DFT results

W3MoS2Se6 in P3m1, +0.75% biaxial strain in the (0001) plane / PET-OMat-S+D3(BJ) (machine-learned potential) / volume: 20 Å³ per atom
F2 H4 P2 Sn1 in C2/m, -3% biaxial strain parallel to (001) / rVV10 / volume: 14 Å³ per atom
C1 Li1 O3 in R-3c / DFT (r2SCAN) / volume: 10 Å³ per atom
Fe4 Hf1 Si3 in P4/mmm / hybrid DFT (HSE06) / volume: 11 Å³ per atom
I6 Pb1 Tl1 Y1 in P312 / hybrid DFT (HSE06) / volume: 48 Å³ per atom
palladium(II) selenide in P4_2/mmc, at 1.5 gigapascals / vdW-DF2 / volume: 25 Å³ per atom [measured: PdSe (P42/mbc) at ambient pressure: volume = 19.50 Å³/atom (153 K, diffraction)]
ordered LiMg0.5Hg0.5As in P-4m2 / DFT (PBEsol) / volume: 20 Å³ per atom
Al2 Cu1 W1 in P4/mmm / LAK / volume: 14 Å³ per atom
Hf2 S2 Se4 Sn1 in P3m1, +1.5% biaxial strain parallel to (0001) / PET-OMAD-S+D3(BJ) (machine-learned potential) / volume: 23 Å³ per atom
Rh2 Ta1 in Cmmm, +1.6% biaxial strain parallel to (001) / r²SCAN+SOC / volume: 15 Å³ per atom
Sc2S3 in R-3, at 2 GPa / DFT (r2SCAN) / volume: 21 Å³ per atom
TaGe in Fdd2 / HISS+SOC / volume: 18 Å³ per atom
hexagonal diamond tin in P6_3/mmc, -0.5% biaxial strain parallel to (0001) / WC / volume: 35 Å³ per atom [measured: unstrained Sn (I41/amd): volume = 27.05 Å³/atom (diffraction)]
Ag1 Mg4 Pd1 in P4/mmm / DFT (PBEsol) / volume: 18 Å³ per atom
BaMnGe in P4/nmm, -2% biaxial strain in the (100) plane / r²SCAN+rVV10 (remark: doubtful: this method may have relaxed the cell to another structure than the given one) / volume: 30 Å³ per atom [measured: unstrained BaMnGe (P4/nmm): volume = 26.93 Å³/atom (diffraction)]
Lu3 S1 Sb2 in P-3m1 / MACE-MPA-0 (machine-learned potential) / volume: 25 Å³ per atom
ordered Sn0.5Ge0.5S0.5Te0.5 in Pm, +1% biaxial strain parallel to (100) / DFT (PBEsol) / volume: 27 Å³ per atom
In2 N7 Sc3 Y2 in R3m / MACE-MPA-0 (machine-learned potential) / volume: 13 Å³ per atom
ordered Sn0.25Si0.75O2 in Pmmm / DFT (PBEsol) / volume: 9 Å³ per atom
Ag3 S2 Ta1 Te2 in C2 / PET-OMat-S (machine-learned potential) / volume: 28 Å³ per atom
Cd2 Se4 Sn1 in I-42m / DFT (LDA) / volume: 27 Å³ per atom
NbAgCo3Ni in R3m, -0.75% biaxial strain in the (0001) plane / CHGNet 0.3.0 (machine-learned potential) / volume: 13 Å³ per atom
Li2BaP2 in I4/mmm / hybrid DFT (HSE06) / volume: 20 Å³ per atom
Al2SiS in I-42d, +1% uniaxial strain along [100] / DFT (PBEsol) / volume: 22 Å³ per atom